How well do first-principles methods describe K3MnO3 (P21/c)?

Volume
- calculated, r2SCAN: 17.92 Å³/atom
- calculated, r²SCAN+U: 18.07 Å³/atom
- lab: 18.13 Å³/atom (diffraction)